Calculated properties

According to BEEF-vdW, alpha-zinc phosphide (space group P42/nmc, tetragonal) has a V/N of 19.2 Å3/atom. As measured, it has a volume of 18.59 Å³/atom (diffraction).
According to MS2, monoclinic NaB3O5 (sodium triborate) (space group P21/c, monoclinic) has a V/N of 11.1 Å3/atom. In the lab, NaB3O5 (P21/c) shows a volume of 11.12 Å³/atom (diffraction).
At the DFT-r2SCAN level, olivine-type cadmium orthogermanate shows a V/N of 13.8 Å3/atom. Measurements on Cd2GeO4 (Pnma) find a volume of 13.54 Å³/atom (diffraction).
At the revPBE level, orthorhombic Cs2ZnSn3Se8 (space group P212121, orthorhombic) (remark: it relaxed far from the starting structure) shows a V/N of 41.7 Å3/atom. In experiments on it, the volume is 32.44 Å³/atom (293 K, diffraction).
According to r²SCAN0, orthorhombic Cr3B4 (space group Immm, orthorhombic) has a V/N of 8.7 Å3/atom. In the lab, it shows a volume of 8.20 Å³/atom (diffraction).
According to DFT-r2SCAN, orthorhombic perovskite strontium plumbate has a V/N of 14.8 Å3/atom. When it is measured, the volume is 14.54 Å³/atom (diffraction).
At the optB86b-vdW level, titanite-type CaSi2O5 shows a V/N of 10.2 Å3/atom. Experiment gives CaSi2O5 (C2/c) a volume of 10.00 Å³/atom (diffraction).
According to vdW-DF2, δ-yttrium(III) sulfide has a V/N of 25.4 Å3/atom. When it is measured, the volume is 23.57 Å³/atom (293 K, diffraction).
At the vdW-DF3-opt2 level, lawrencite (ferrous chloride) shows a V/N of 20.2 Å3/atom. In experiments on FeCl2 (R-3m), the volume is 21.91 Å³/atom (diffraction).
According to revPBE+D3, A-type praseodymium(III) oxide has a V/N of 15.9 Å3/atom. Experiment gives Pr2O3 (P321) a volume of 15.40 Å³/atom (diffraction).
At the optB86b-vdW level, vacancy-ordered double perovskite Rb2SnBr6 (space group Fm-3m) shows a V/N of 33.4 Å3/atom.
At the SCAN level, hexagonal PbTaSe2 (space group P-6m2, hexagonal) shows a V/N of 24.2 Å3/atom. Experiment gives it a volume of 23.96 Å³/atom (diffraction).
According to PBE+D3, hexagonal InGaO3 (space group P63/mmc, hexagonal) has a V/N of 11.8 Å3/atom. In the lab, it shows a volume of 11.42 Å³/atom (diffraction).
According to revTPSS, monoclinic NaV2O4 (space group C2/c, monoclinic) has a V/N of 11.7 Å3/atom. When it is measured, the volume is 11.58 Å³/atom (293 K, diffraction).
At the DFT (LDA) level, tetragonal ZrSiS (zirconium silicon sulfide) (space group P4/nmm, tetragonal) shows a V/N of 16.3 Å3/atom. Experimentally, it has a volume of 16.86 Å³/atom (diffraction).
At the vdW-DF-cx level, triclinic LiSrAl3N4 (strontium lithium nitridoaluminate) (space group P-1, triclinic) shows a V/N of 11.5 Å3/atom.